Simulation summary

compound  space group  case  functional  remark  result  experiment
Au2Pd5Sb  No. 139  (100) slab, 10.2 Å film  PET-OMat-S (machine-learned potential)  -  surface energy 1.1 J/m²  -
RuPt2Al4  R-3m  -  DFT-PBEsol  -  lowest optical phonon at the zone centre (negative if imaginary) 92.93 cm⁻¹  -
BaBi2Mn2  No. 139  (101) slab, 4.3 Å film  hybrid DFT (HSE06)  not the ground state  net magnetic moment 2.0 μB per atom  -
K2TaSnO6  Fm-3m  neutral Sn interstitial, 30-atom cell, from the pure elements  mBEEF  doubtful: it includes the strain energy of another functional's geometry  formation energy 0.4 eV  -
Si2Y3  No. 127  La dopant on an Y site (La_Y) (4-fold site), 1 in 18  MS-PBEl  -  density of states within about 0.4 eV of the Fermi level 0.777 states/eV per atom  -
MnAgZn  P4/nmm  neutral Zn vacancy, 24-atom cell, from the pure elements  DFT-PBEsol  doubtful: the cells may be in different spin or electronic states, so their differences needn't come from the stated change  formation energy 1.7 eV  -
MoN  No. 156  Re dopant on a Mo site (Re_Mo), 1 in 18  OFR2  -  density of states within about 0.4 eV of the Fermi level 0.549 states/eV per atom  -
BaMn2Ge2  I4/mmm  (101) surface, 11.5 Å film  DFT (r2SCAN)  -  density of states within about 0.2 eV of the Fermi level 0.563 states/eV per atom; spin polarisation near the Fermi level -20.86 %; largest spin moment on one atom 3.550 μB  -
Ga4Mn  No. 166  Ti dopant on a Ga site (Ti_Ga), 1 in 24  DFT-PBEsol  -  density of states within about 0.4 eV of the Fermi level 0.463 states/eV per atom; spin polarisation near the Fermi level -0.74 %; net spin moment of the cell 0.181 μB; largest spin moment on one atom 0.888 μB  -
B-type Sc2O3  C2/m  Sn substituting for Sc (site 3 of 3), 1 in 12  PET-OMat-S (machine-learned potential)  -  substitution energy 5.9 eV  -
InMnScSe3  No. 63  (110) slab, 7.4 Å film  PBEsol+DMFT  not the ground state  largest lasting moment of a d shell in the paramagnet 4.270 μB; largest instantaneous moment of a d shell 4.335 μB  -
Pb3PdO4  I4/mmm  -  TASK  -  median energy of the optical transitions 3.920 eV  -
CoFe2Ni2  No. 166  -  DFT (r2SCAN)  -  formation energy 0.0 eV per atom  -
Nb2Se8TaW  No. 25  neutral W antisite on the Ta site (W_Ta), 48-atom cell  r2SCAN+SOC  -  density of states within about 0.4 eV of the Fermi level 0.456 states/eV per atom  -
AlGaLa  No. 194  Si dopant on an Al site (Si_Al), 1 in 8  DFT (r2SCAN)  -  density of states within about 0.4 eV of the Fermi level 0.497 states/eV per atom  -
Al2B4Fe3Mn  No. 8  -  DFT-PBEsol  -  mean distance from Mn to its 6 nearest neighbours 2.120 Å; mean distance from Fe to its 6 nearest neighbours 2.134 Å  -
Mn2Fe3  C2/m  -  PET-OMat-S (machine-learned potential)  -  volume 11 Å³ per atom  -
Bi2LaY  No. 166  (11-20) slab, 4.5 Å film  DFT (LDA)  -  calculated band gap 0.6 eV  -
tetragonal perovskite HfO3Sr  -  Ag dopant on a Sr site (Ag_Sr), 1 in 6  SCAN+rVV10  -  net spin moment of the cell 1 μB; largest spin moment on one atom 0.158 μB  -
CHf6N2  No. 162  -  DFT-PBEsol  -  density of states within about 0.4 eV of the Fermi level 0.704 states/eV per atom  -
Cu11Sb3  No. 6  neutral Sb antisite on the Cu site (Sb_Cu) (site 1 of 11), 28-atom cell  HISS  -  density of states within about 0.4 eV of the Fermi level 0.168 states/eV per atom  -
β-B4O7Zn  -  Al dopant on a B site (Al_B) (site 1 of 2), 1 in 16  DD-RSH-CAM  -  calculated widest gap near the Fermi level 9.598 eV; calculated gap between filled and empty levels 9.598 eV  -
AgAl3Ni2  No. 123  neutral Al vacancy (V_Al) (8-fold site), 24-atom cell  DFT-PBEsol  -  density of states within about 0.4 eV of the Fermi level 0.410 states/eV per atom  -
Hf2N2Se  No. 194  -  DFT-PBEsol  without LO-TO splitting  highest zone-center phonon frequency 624 cm⁻¹  -
AgBa4Zn  No. 123  Al dopant on a Zn site (Al_Zn), 1 in 4  hybrid DFT (HSE06)  -  substitution energy 0.0 eV  -
BaCaIr2N2  No. 115  neutral Ba vacancy (V_Ba), 24-atom cell, from the pure elements  DFT (r2SCAN)  doubtful  formation energy 4.4 eV  -
CLa5Pb3  No. 193  N dopant on a C site (N_C), 1 in 4  hybrid DFT (HSE06)  -  substitution energy -2.6 eV  -
HgMg2Se5Zn2  No. 119  (100) slab, 6.2 Å film  PBEsol+D3  -  calculated smallest direct gap 1.702 eV  -
C15 YbFe2  Fd-3m  -  MGGAC  4f moments left out  density of states within about 0.4 eV of the Fermi level 1.032 states/eV per atom; spin polarisation near the Fermi level -64.55 %; largest spin moment on one atom 2.462 μB  -
Ti2Ni2Sn  P42/mnm  neutral Ti vacancy (7-fold site), 40-atom cell, from the pure elements  hybrid DFT (HSE06)  doubtful: it includes the strain energy of another functional's geometry  formation energy 3.3 eV  -
cubic perovskite FeO3Sr  -  -  DFT (r2SCAN)  -  elastic constant C44 118.1 GPa; largest spin moment on one atom 3.309 μB; Poisson's ratio (Hill average) 0.227; longitudinal speed of sound in a polycrystal 7.215 km/s; transverse speed of sound in a polycrystal 4.290 km/s; elastic Debye temperature 631.6 K  ordered moment = 2.96 μB (for Fe, at 2 K, by neutron diffraction, on a single crystal)
IPdTe  No. 131  S dopant on a Te site (S_Te), 1 in 8  WC  doubtful  density of states within about 0.4 eV of the Fermi level 0.464 states/eV per atom  -